Calculated properties

When CuGa4Ru (Pmmm, #47) is calculated with MACE-MPA-0 (machine-learned potential) (remark: without LO-TO splitting), the highest optical phonon frequency at Γ is 201 cm⁻¹.
When Au3Cu3Sn2 (Amm2, #38) is calculated with LDA, the cell length a is 4.239 angstrom, the length of lattice vector b is 6.019 angstrom, the c is 10.10 angstrom, the volumetric mass density is 13.13 g/cc and the average nearest-neighbor distance ⟨d_NN⟩ is 2.617 angstrom.
We ran PET-OMAD-S (machine-learned potential) on CoNiSi4 (C2/m, #12) and found that its mean atomic volume is 12.7 Å³/atom.
We ran GFN1-xTB (tight binding) on CSi (R-3m, #166) (remark: without LO-TO splitting) and found that its highest optical phonon frequency at Γ is 835 cm⁻¹. Measurements on CSi (3-layer polytype, F-43m) find a highest zone-centre phonon of 795 cm⁻¹ (Raman).
We ran PBE on Pb6SSe5 (Cm) and found that its mean atomic volume is 36.0 Å³/atom.
We ran revPBE on BaPdZnAs2 (C2/m) (+2.4% biaxial strain in the (001) plane, other dimensions held) and found that its density of states N(E) averaged over approximately E_F ± 0.2 eV is 0.478 states/eV per atom.
We ran PBE on C15 Al2Ca and found that its density of states N(E) averaged over approximately E_F ± 0.2 eV is 0.452 states/eV per atom.
We ran PBE on Co3Fe4Pd (Cmmm, #65) (in the Fe4Co3Ni lattice) and found that its theoretical bandgap energy is 0.00 eV.
We ran mBJ on MgO2Zn (Cm, #8) (at p = 3 GPa) and found that its electron effective mass m* is 0.40 mₑ.
When Li3OCl (Pm-3m) is calculated with r2SCAN, the mean atomic volume is 11.4 Å³/atom.
When Mn2NbO6Y (P21/c, #14) is calculated with PBE+U, the net magnetization is 0.00 μB per atom.
We ran LDA (VWN) on S4WZr (P-6m2, #187) (remark: doubtful) and found that its density of states N(E) averaged over approximately E_F ± 0.2 eV is 0.201 states/eV per atom.